Computed values

Calculations on TiGeSiO6 (space group P2) (-2.4% uniaxial strain along [001]) with PBEsol yield a calculated electronic band gap of 4.24 eV.
With PBE0@PBE, we obtain for CdMg3Te4 (space group Cm) a calculated electronic band gap of 3.29 eV. In experiments on CdMg3Te4 (alloy, F-43m), the band gap is 2.8 eV (film).
With B3LYP, we obtain for ordered HfSe1.75Te0.25 (space group No. 6) (+3% (001) biaxial strain) a calculated electronic band gap of 1.18 eV.
With r2SCAN, we obtain for ordered Hf1.5Zr0.5N (space group No. 38) (at p = 10 GPa) a calculated electronic band gap of 0.00 eV.
With PBEsol, we obtain for cubic perovskite BaRuO3 (space group Pm-3m) (-1% uniaxial strain along [111]) a calculated electronic band gap of 0.00 eV.
Calculations on cubic lead titanate with optB88-vdW yield a calculated electronic band gap of 1.69 eV.
With HSE06@PBE, we obtain for KTlAl2F8 (space group Cmmm) (-1% biaxial strain in the (001) plane) a calculated electronic band gap of 6.31 eV.
Calculations on cadmium indium sulfide (CdIn2S4) (space group No. 39) with TPSS yield a calculated electronic band gap of 1.45 eV. As measured, CdIn2S4 (spinel, Fd-3m) has a band gap of 2.3 eV.
With PBE, we obtain for ordered In0.5Ga0.5N (space group No. 160) (uniaxially strained by -1% along [0001]) a calculated electronic band gap of 0.30 eV. When In0.5Ga0.5N (alloy, wurtzite, P63mc) is measured, the band gap is 1.75 eV (film, 295 K, optical absorption).
With LDA, we obtain for MoTi (space group No. 65) (at p = 12 GPa) a calculated electronic band gap of 0.00 eV.
With PBE+rVV10L, we obtain for a 2D form of Bi2Te2Se a calculated electronic band gap of 0.87 eV.
Calculations on bismuth nickelate (BiNiO3) (space group No. 161) (+1.6% (0001) biaxial strain) with PBEsol yield a calculated electronic band gap of 0.00 eV. Experimentally, unstrained BiNiO3 (triclinic distorted perovskite, P-1) has a band gap of 1.1 eV (powder, soft X-ray emission and absorption).
With HSE06@PBE, we obtain for ordered CdS0.5Se0.25Te0.25 (space group No. 8) (-1% (001) biaxial strain) a calculated electronic band gap of 1.15 eV.
With B3LYP, we obtain for anatase (titanium dioxide) (-1% (001) biaxial strain) a calculated electronic band gap of 4.02 eV. Experimentally, unstrained TiO2 (anatase, I41/amd) has a band gap of 3.2 eV.
With HSE06@PBE, we obtain for ordered Mg0.5Zn0.5O (space group No. 156) (P3m1-ordered, unlike-pair fraction 17%) a calculated electronic band gap of 3.10 eV. As measured, Mg0.5Zn0.5O (alloy) has a band gap of 4.5 eV (film).
With HSE06, we obtain for ordered GaTe0.5Se0.5 (space group No. 187) a calculated electronic band gap of 0.82 eV. In the lab, GaTe0.5Se0.5 (alloy, monoclinic, C2/m) shows a band gap of 1.8 eV (nanostructure, photoluminescence).
Calculations on PtNa2O2 (space group No. 71) with rev-vdW-DF2 yield a calculated electronic band gap of 1.43 eV.
Calculations on SnCdO2 (space group P21/m) with PBE+D3(BJ) yield a calculated electronic band gap of 0.48 eV.
With PW91, we obtain for Ru2BaAs2 (space group No. 139) (at p = 20 GPa) a calculated electronic band gap of 0.00 eV.
With PBE0@PBE, we obtain for CdPb3Se4 (space group No. 12) (-1.5% (100) biaxial strain) a calculated electronic band gap of 1.62 eV.
Calculations on NiVSi (space group No. 216) with rev-vdW-DF2 yield a calculated electronic band gap of 0.00 eV.
With PBEsol+D3(BJ), we obtain for CdPbSe2 (space group No. 160) (at p = 2 GPa) a calculated electronic band gap of 0.79 eV.
Calculations on KCaCO3F (space group P-6m2) (-1% biaxial strain in the (0001) plane) with HSE06@PBE yield a calculated electronic band gap of 6.21 eV.
Calculations on trigonal selenium (space group No. 154) (-0.8% (0001) biaxial strain) with HSE06@PBE yield a calculated electronic band gap of 0.92 eV. Experimentally, unstrained Se (P3121) has a band gap of 1.8 eV (0 K).
With HSE06@PBE, we obtain for ordered TlCl0.5I0.5 (space group No. 38) a calculated electronic band gap of 2.04 eV.
With PBEsol+D3, we obtain for ordered Cd0.25Zn0.75S0.5Se0.5 (space group No. 35) (+2.4% (100) biaxial strain) a calculated electronic band gap of 1.15 eV.
Calculations on ordered Cd0.25Zn0.75O (space group No. 8) (uniaxially strained by +2% along [100]) with GW (G0W0 from PBE) yield a calculated electronic band gap of 1.02 eV. As measured, Cd0.25Zn0.75O (alloy, P63mc) has a band gap of 2.46 eV (film, near-band-edge luminescence).
With HSE06, we obtain for ordered ZnS0.5Se0.5 (space group No. 156) (-0.8% (0001) biaxial strain) a calculated electronic band gap of 2.64 eV.
Calculations on ordered Sn0.25Ge0.75Se (space group No. 6) with LAK yield a calculated electronic band gap of 0.89 eV.
With PBE0, we obtain for Hf2ZrTiO8 (space group P-4m2) (+0.8% biaxial strain in the (001) plane) a calculated electronic band gap of 4.47 eV.
Calculations on a sheet of GaTe (+3% uniaxial strain in its plane, at right angles to a shortest lattice vector, other dimensions held) with PW91 yield a calculated electronic band gap of 1.38 eV.
With HSE06, we obtain for GaAlBi2 (space group P-4m2) (+2% uniaxial strain along [001], other dimensions held) a calculated electronic band gap of 0.00 eV.